DFT results

[r2SCAN] Hg3ZnSe2Te2 (P3m1): cell volume per atom = 30.8 Å³ per atom
[PBEsol] Fe2Pt3Ni (P4/mmm): cell volume per atom = 13.2 Å³ per atom
[PBEsol] RbAuC2 (P42/mmc): cell volume per atom = 26.4 Å³ per atom
[PET-OMat-S (machine-learned potential)] NbAlCo4 (Pmma), 2 + 2 superlattice: cell volume per atom = 12.3 Å³ per atom
[PBEsol] MoAs2 (Cmc21): cell volume per atom = 16.7 Å³ per atom [expt.: MoAs2 (C2): volume = 16.77 Å³/atom (diffraction)]
[r2SCAN] MoCr5AlGa (Pmm2), periodic 1/1 multilayer: cell volume per atom = 12.4 Å³ per atom
[vdW-DF3-opt1] LiTlBr4 (C2/m): cell volume per atom = 27.5 Å³ per atom
[r2SCAN] MgIrRuCoC (Pmmm), periodic 1/1 multilayer: cell volume per atom = 12.3 Å³ per atom
[r2SCAN] YPtSiGe (Amm2), periodic 1/1 multilayer: cell volume per atom = 18.8 Å³ per atom
[SCAN] rutile RuO2: cell volume per atom = 10.4 Å³ per atom [expt.: volume = 10.46 Å³/atom (diffraction)]
[EAM (force field)] FeCoNiPt (Pm), 2 + 2 superlattice: cell volume per atom = 11.8 Å³ per atom
[HSE06] ZnCdSe2 (P3m1), periodic 3/3 multilayer: cell volume per atom = 26.0 Å³ per atom
[PBEsol] AlGaTeSSe (Cc), periodic 1/1 multilayer: cell volume per atom = 28.0 Å³ per atom
[MEAM (force field)] Mn3Fe3Co2 (P21/m), periodic 2/2 multilayer: cell volume per atom = 11.7 Å³ per atom
[PBEsol] In2O3 (P-3m1): cell volume per atom = 12.4 Å³ per atom [expt.: In2O3 (R-3c): volume = 12.61 Å³/atom (diffraction)]
[PBEsol] PuGaSn (P6/mmm), 1 + 1 superlattice: cell volume per atom = 22.1 Å³ per atom